Calculated properties

## GaMgTm (space group P-62m)
r2SCAN+rVV10 results
bulk modulus: 69 GPa

## KAlH4 (space group P4/mmm)
HSE06 hybrid DFT results
calculated band gap: 3.58 eV

## 2H-aluminium nitride
HSE06 hybrid DFT results
calculated band gap: 5.63 eV
observed: band gap = 5.9 eV (wurtzite, 300 K)

## V2FeAg2KO8 (space group P-3)
r2SCAN+U results
shear modulus: 31 GPa
Young's modulus: 84 GPa

## sodium indate (space group R-3m)
AFQMC on cohesion (with the RPA's size correction) results
cohesive energy by AFQMC: 4.23 eV per atom
share of the cohesive energy that comes from correlation: 43.2 %

## alpha-strontium carbodiimide (space group Pnma)
AFQMC on cohesion (with the RPA's size correction) results
cohesive energy by AFQMC: 5.64 eV per atom
share of the cohesive energy that comes from correlation: 37 %

## MgYSb (space group I4/mmm)
r2SCAN+rVV10 results
calculated band gap: 0.00 eV

## GaZnAsS (space group R3m), (11-20) facet
r2SCAN+rVV10 results
surface energy: 0.73 J/m2

## PtLiH3 (space group Cmcm)
r2SCAN meta-GGA results
bulk modulus: 25 GPa

## GaLaTe2 (space group R-3m), light: 638, lifetime: 1, gap: HSE06, bands: semilocal
a photovoltaic cell's simulation (drift-diffusion, with HSE06's gap and AMSET on r2SCAN's bands) results
cell efficiency under the laser at 638 nm: 5.57 %
open-circuit voltage under the laser at 638 nm: 0.23 V
short-circuit current per watt under the laser at 638 nm: 429 mA/W
fill factor under the laser at 638 nm: 56 %

## dolomite (calcium magnesium dicarbonate)
diffusion Monte Carlo on cohesion (with LDA's fixed nodes) results
cohesive energy by diffusion Monte Carlo: 5.86 eV per atom

## Cs2Pt3S4 (space group Fmmm)
r2SCAN meta-GGA results
bulk modulus: 26 GPa

## Y2Ba9Si6O24 (space group R-3)
r2SCAN+rVV10 results
shear modulus: 50 GPa
Young's modulus: 125 GPa

## chalcopyrite NaPN2 (space group I-42d)
AFQMC on the volume (with the RPA's size correction) results
bulk modulus by AFQMC: 147.6 GPa
volume by AFQMC: 10.72 Å³ per atom
correction by AFQMC to the volume: -0.1 %
observed: volume = 10.78 Å³/atom (diffraction)

## CaBa2B6O12 (space group R-3)
diffusion Monte Carlo on cohesion (with LDA's fixed nodes) results
cohesive energy by diffusion Monte Carlo: 6.52 eV per atom

## magnesium gallium selenide (space group I-4)
the Wannier-Mott model (on r2SCAN's masses and permittivity) results
remark: by the Wannier-Mott model
calculated binding energy of the exciton that the optical gap counts: 0.06 eV

## ErLiS2 (space group R-3m)
r2SCAN+rVV10 results
formation energy: -2.15 eV/atom

## AuSr2Sb (space group Fm-3m)
r2SCAN meta-GGA results
magnetic moment: 0.00 μB/atom

## CsTe4 (space group Pbcm)
r2SCAN+rVV10 results
formation energy: -0.45 eV/atom

## AuLaBaS3 (space group Cmcm)
r2SCAN+rVV10 results
density: 6.14 g/cm³
energy above competing phases: 28 meV/atom
cohesive energy: 5.12 eV/atom

## TaNa2H6 (space group P-62m)
r2SCAN meta-GGA results
shear modulus: 30 GPa
Young's modulus: 76 GPa

## Ga3Se (space group R-3m)
r2SCAN meta-GGA results
volume: 19.9 Å³/atom

## melilite-type dibarium magnesium disilicate
diffusion Monte Carlo on cohesion (with LDA's fixed nodes, against r2SCAN) results
correction by diffusion Monte Carlo to the cohesive energy: -0.03 eV per atom

## TiPdAu2 (space group Pmmn)
r2SCAN+DMFT at 600 K with a fixed double counting results
magnetic ions' share of the states at the poorer edge of the gap by DMFT, taken as 0 if there is no gap or a wide band sets it: 0.00 %